[DFT (LDA)] orthorhombic SnCaO2 (Pmma, No. 51): cell volume per atom = 15 Å^3/atom
[MEAM (force field)] orthorhombic Ni7Co2Fe2Mn (Pmmm, No. 47), (001) in-plane biaxial strain of -3%: cell volume per atom = 11 Å^3/atom
[LAK] B2 cobalt aluminide: cell volume per atom = 12 Å^3/atom
[DFT-PBEsol] tetragonal niobium dioxide (I4_1/amd, No. 141), uniaxial strain ε = -1.5% along [001]: cell volume per atom = 11 Å^3/atom [measured: unstrained NbO2 (I41/a): volume = 11.69 Å³/atom (diffraction)]